Within r²SCAN+D4, C$_{18}$H$_{10}$Cl$_2$O$_2$S$_2$ (space group P$\bar{1}$) (under 2 GPa) is found to have a calculated smallest direct gap of 1.342 eV. Experimentally, C18H10Cl2O2S2 (P-1) at ambient pressure has an optical gap of 2.08 eV (295 K, optical spectroscopy).

Within r²SCAN, MnPd$_4$Cu$_3$Ni (space group Fmm2) is found to have a net moment of 0.60 μB per atom.